According to r2SCAN+D3(BJ), ScTaS4 (space group P2/m) (+1.6% biaxial strain in the (100) plane) has a calculated smallest direct gap of 0.438 eV.
According to DFT (LDA), N (nitrogen) (space group No. 167) (external pressure of 1 GPa) has a calculated smallest direct gap of 6.713 eV. When N2 (Pa-3) is measured, the optical gap is 8.5 eV (film, 6 K, VUV absorption).
At the HISS level, C10H8BCl2N2 (space group P-1) shows a calculated smallest direct gap of 0.356 eV.
According to rVV10, CaO (quicklime) has a calculated smallest direct gap of 3.968 eV. In experiments on it, the smallest direct gap is 6.88 eV (NaCl type, single crystal, 2 K, direct gap at X point).
According to hybrid DFT (HSE06), S1 Se3 Zn4 (space group No. 25) has a calculated smallest direct gap of 2.476 eV and a directional harmonic mean hole mass ⟨1/mh*⟩⁻¹ of 0.357 m_e.
At the DFT (r2SCAN) level, ZnSe (zinc(II) selenide) (space group No. 160) shows a calculated smallest direct gap of 1.901 eV. When ZnSe (zincblende, F-43m) is measured, the band gap is 2.67 eV.
According to DFT (LDA), MgCs2SiTeSe3 (space group Cm) has a calculated smallest direct gap of 2.344 eV.
According to GW (G0W0 from PBEsol), Al2 Br1 I1 (space group No. 12) (using the Ga2IBr cell parameters) has a calculated smallest direct gap of 1.514 eV.
At the PBE0-1/3 level, Al1 Cs1 S2 (space group No. 15) (uniaxially strained by -2.25% along [010]) shows a calculated smallest direct gap of 5.860 eV.
According to HSE06+D3(BJ), bismuthinite (bismuth(III) sulfide) (external pressure of 2 GPa) has a calculated smallest direct gap of 1.918 eV. Experiment gives Bi2S3 (Pnma) a smallest direct gap of 1.7 eV (electrodeposited film).
At the DFT (r2SCAN) level, Be1 Hg2 Se5 Zn2 (space group No. 160) shows a calculated smallest direct gap of 0.381 eV.
At the DFT (LDA) level, Ga1 Na1 Te2 (space group No. 66) shows a calculated smallest direct gap of 0.572 eV.
At the DD-RSH-CAM level, As1 Ba1 O6 Sb1 (space group No. 149) shows a calculated smallest direct gap of 6.863 eV.
At the evGW@r2SCAN level, C16H22O8 (space group No. 2) (external pressure of 1 GPa) shows a calculated smallest direct gap of 6.173 eV.
According to PBEsol+D3, BaSr2CaS4 (space group Cmmm) (-3% biaxial strain in the (001) plane) has a calculated smallest direct gap of 1.904 eV.
According to optB88-vdW, C12H12N2Te2 (space group No. 2) (remark: doubtful: the cell may not be fully relaxed) has a calculated smallest direct gap of 1.327 eV.
At the hybrid DFT (HSE06) level, Ge2Bi2S5 (space group P-3m1) (-1.2% biaxial strain in the (0001) plane) shows a calculated smallest direct gap of 1.052 eV and a median photon energy hν for optical transitions of 3.176 eV.
At the DD-RSH-CAM level, La1 Mg2 O6 Ta1 (space group No. 148) (external pressure of 2.5 GPa) shows a calculated smallest direct gap of 7.129 eV and a median photon energy hν for optical transitions of 11.75 eV.
According to rVV10, C11H20N2O3 (space group P1) (remark: doubtful: the cell isn't fully relaxed) has a calculated smallest direct gap of 4.684 eV.
According to DD-RSH-CAM, KNbO3 (space group P4mm) (-1% biaxial strain in the (110) plane) has a calculated smallest direct gap of 4.712 eV.
At the HSEsol level, chalcopyrite silver aluminium telluride (ε_biax = +3% in the (100) plane) shows a calculated smallest direct gap of 1.860 eV. In the lab, unstrained AgAlTe2 (I-42d) shows a band gap of 2.27 eV (300 K, room-temperature measurement quoted from Tell et al.).
At the TM level, cubic BaZrO3 (space group Pm-3m) shows a calculated smallest direct gap of 3.486 eV. When BaZrO3 (Pm-3m) is measured, the smallest direct gap is 5.3 eV (cubic perovskite, Gamma-Gamma).
At the DFT (r2SCAN) level, In2 S5 Sn1 (space group No. 1) shows a calculated smallest direct gap of 1.865 eV.
According to hybrid DFT (HSE06), Au1 O2 Sb1 (space group No. 166) (ε_biax = -3% in the (0001) plane) has a calculated smallest direct gap of 2.495 eV.
At the hybrid DFT (HSE06) level, Cs2Ag2HfS4 (space group C222) (on the lattice of Cs2Na2HfS4) shows a calculated smallest direct gap of 3.299 eV and a directional harmonic mean hole mass ⟨1/mh*⟩⁻¹ of 1.036 m_e.
At the DFT (LDA) level, Al1 Ga7 N8 (space group No. 8) (external pressure of 4 GPa) shows a calculated smallest direct gap of 2.417 eV.
At the r2SCAN-L level, a 2D form of F1 I1 Pb1 shows a calculated smallest direct gap of 2.934 eV.
According to HSE06+D3, Pt2 S1 Se5 Ti1 (space group No. 8) has a calculated smallest direct gap of 1.215 eV.
According to HSE06+D3(BJ), C4 Cl4 S3 (space group No. 2) (external pressure of 4.5 GPa) has a calculated smallest direct gap of 2.805 eV and a directional harmonic mean hole mass ⟨1/mh*⟩⁻¹ of 3.661 m_e.
At the HSE06+D3(BJ) level, Ga1 Sb1 Se2 Te1 (space group No. 8) shows a calculated smallest direct gap of 0.729 eV.
According to hybrid DFT (HSE06), Mo1 N4 Na2 Si1 (space group No. 82) (ε_biax = +4.5% in the (001) plane) has a calculated smallest direct gap of 3.581 eV, a strain energy per atom of 18.58 meV per atom and a direction-averaged in-plane stress σip (positive for tension) of 4.697 GPa.
According to DD-r2SCANH, Ag2TlNbO4 (space group I-42m) has a calculated smallest direct gap of 4.084 eV.